DFT results

* GaHf2N (P63/mmc, no. 194), +0.5% [1-100] uniaxial strain: PET-OMat-S (machine-learned potential) (remark: without LO-TO splitting) highest zone-center phonon 533 cm⁻¹
* OsCsF6 (R-3m, no. 166): r²SCAN+SOC calculated band gap 1.77 eV
* Au3Pt (P4/mmm, no. 123): r2SCAN resistivity from phonons at 300 K (in the basal plane) 4.402 μΩ cm, resistivity from phonons at 300 K (along c) 4.043 μΩ cm, electron-phonon coupling constant λ 0.252, electrons' mean free path at 300 K 25.10 nm
* Pt2B (P63/mmc): SCAN volume 12.4 Å³ per atom
* AlAgNiZr (P-6m2, no. 187): HSE06 (remark: doubtful: it includes the strain energy of another functional's geometry) formation energy -0.34 eV per atom
* SnZnSe2 (R3m): r²SCAN+D3(BJ) (remark: without LO-TO splitting) highest zone-center phonon 248 cm⁻¹
* Fe2BaPAs (I4mm, no. 107), -0.75% [100] uniaxial strain: r2SCAN volume 18.5 Å³ per atom
* Ni2PtCo3 (P3m1, no. 156): r2SCAN density of states within about 0.2 eV of the Fermi level 0.904 states/eV per atom, spin polarisation near the Fermi level -68.87 %, largest spin moment on one atom 2.036 μB
* Sn3SeTe2 (Immm): r2SCAN formation energy -0.30 eV per atom
* CoNi6Sb (P-6m2, no. 187): SevenNet-l3i5 (machine-learned potential) elastic constant C44 53.85 GPa, Poisson's ratio (Hill average) 0.355, longitudinal speed of sound in a polycrystal 5.525 km/s, transverse speed of sound in a polycrystal 2.617 km/s, elastic Debye temperature 384.2 K
* SrLiNaBr4 (Cm, no. 8), pressure: 3 GPa: HSE06+BSE binding energy of the lowest direct exciton 0.743 eV, refractive index at 589 nm with excitons 1.971
* Co2N (Pnnm, no. 58), +0.8% equibiaxial strain in (001): PBEsol volume 8.9 Å³ per atom; vs expt.: unstrained Co2N (Pnnm): volume 9.52 Å³/atom (diffraction)
* NbAlCa2O6 (I4/m, no. 87): MACE-MPA-0 (machine-learned potential) volume 11.5 Å³ per atom
* Ru5Pt (P-62m): HSE06 volume 13.5 Å³ per atom
* CaZrTi2O7 (C2): MACE-MPA-0 (machine-learned potential) shear modulus (Hill average) 40.12 GPa, Young's modulus (Hill average) 108.3 GPa, Poisson's ratio (Hill average) 0.350, longitudinal speed of sound in a polycrystal 7.041 km/s, transverse speed of sound in a polycrystal 3.381 km/s, elastic Debye temperature 463.2 K
* CuLa2 (R-3m, no. 166): PBEsol density of states within about 0.2 eV of the Fermi level 1.279 states/eV per atom, mean Fermi velocity 3.217 10⁵ m/s, Drude plasma energy (mean over directions) 4.182 eV, Drude plasma energy (in the basal plane) 3.867 eV, Drude plasma energy (along c) 4.748 eV, resistivity times mean free path, ρλ (mean over directions) 11.37 10⁻¹⁶ Ω m²
* CuNiTiSi2 (I-4m2, no. 119): LDA volume 12.6 Å³ per atom
* InAl2GaP3As (Amm2): PBEsol highest zone-centre vibration of the computed cell 427.6 cm⁻¹, energy of mixing from InGa3P3As and InAl3P3As in the Amm2 structure -1.307 meV/atom
* Pb6SSe5 (C2/m, no. 12), -0.5% equibiaxial strain in (100): HSE06 lowest optical phonon at the zone centre (negative if imaginary) 10.13 cm⁻¹
* Ti3TeS5 (Cm, no. 8): rVV10 density of states within about 0.4 eV of the Fermi level 0.633 states/eV per atom, shear modulus (Hill average) 19.12 GPa, Young's modulus (Hill average) 49.59 GPa, highest zone-centre vibration of the computed cell 375.8 cm⁻¹, Poisson's ratio (Hill average) 0.297
* Ta2KNaS4 (P-3m1, no. 164): PET-MAD-S 1.6 (machine-learned potential) (remark: without LO-TO splitting) highest zone-center phonon 361 cm⁻¹
* IrSrAs (P63/mmc, no. 194): PBEsol (remark: without LO-TO splitting) highest zone-center phonon 248 cm⁻¹
* Y3CdN (Pmmm, no. 47): WC (remark: doubtful: it includes the strain energy of another functional's geometry) formation energy -0.87 eV per atom
* TiReSn2S8 (C2/m), on the lattice of ZrReSn2S8: HSEsol+SOC density of states within about 0.4 eV of the Fermi level 0.277 states/eV per atom